First-principles data

## HfO$_{4}$Sn [P4/mmm]
revPBE results
calculated E$_{g}$^dir: 1.051 eV

## ordered W$_{0.5}$Mo$_{0.5}$O$_{3}$ [Pm], +3% biaxial strain in the (001) plane, other dimensions held
PBE0@PBE results
calculated E$_{g}$^dir: 5.022 eV

## GeO$_{6}$Si$_{2}$ [C2]
RPBE results
calculated E$_{g}$^dir: 4.473 eV

## SnGe2SiO8 [Pmmm]
HSE results
calculated E$_{g}$^dir: 3.086 eV

## GeMg$_{2}$O$_{6}$Ti [R3], on the lattice of Mg2SnGeO6
HSE results
calculated E$_{g}$^dir: 4.643 eV

## cadmium metatitanate (CdTiO$_{3}$) [Imma]
GW (G0W0 from PBE) results
calculated E$_{g}$^dir: 3.453 eV
lab value: CdTiO3 (Pnma): band gap = 2.8 eV (powder, diffuse reflectance)

## stishovite (silicon(IV) oxide), +0.75% shear strain between [110] and [001]
HSE06@PBE results
calculated E$_{g}$^dir: 7.516 eV
lab value: unstrained SiO2 (P42/mnm): optical gap = 8.75 eV (single crystal, 290 K, optical absorption threshold)

## ordered SnS$_{1.5}$Se$_{0.5}$ [P3m1], +3% biaxial strain in the (11-20) plane
PBE0@PBE results
calculated E$_{g}$^dir: 2.418 eV

## AlAuSeTe [Pmm2], at 6 GPa
PBE0 results
remark: doubtful: the step to a band edge, which was taken from another method's bands, may not hold here
calculated E$_{g}$^dir: 0.414 eV

## PtRb$_{2}$S$_{2}$ [Immm], -3.6% uniaxial strain along [100], other dimensions held
r²SCAN results
calculated E$_{g}$^dir: 2.171 eV

## CdLi$_{6}$O$_{4}$ [P4$_{2}$/nmc]
GGA-PBE results
calculated E$_{g}$^dir: 2.757 eV

## theta-aluminum(III) oxide, -2% biaxial strain in the (001) plane
HSE06@PBE results
calculated E$_{g}$^dir: 7.076 eV
lab value: unstrained Al2O3 (sapphire, R-3c): band gap = 8.86 eV (perpendicular orientation)

## ordered Sn$_{0.75}$Ge$_{0.25}$O$_{2}$ [Immm]
PBEsol+D3(BJ) results
calculated E$_{g}$^dir: 0.970 eV

## Y3Sc2In3N8 [Pm], +1.5% uniaxial strain along [010]
TPSS results
calculated E$_{g}$^dir: 1.297 eV

## ordered WS$_{0.25}$Se$_{1.75}$ [P3m1], +1.2% uniaxial strain along [1-100]
GGA-PBE results
calculated E$_{g}$^dir: 1.035 eV

## RbLiTaNbO6 [R3], on the lattice of KLiTaNbO6
HSE06@PBE results
calculated E$_{g}$^dir: 4.552 eV